| Compound | System | Method | Calculated band gap E$_g$ [eV] | measured |
|---|---|---|---|---|
| beta-H$_2$CdO$_2$ | - | HSE06@PBE | 3.21 | H2CdO2 (P-3m1): band gap 4.45 eV (nanostructure, 40 nm, optical absorption) |
| CuAl$_2$ | thin film exposing the (101) face, about 8 Å thick, with Rh for the outermost Cu | GGA-PBEsol | 0.00 | - |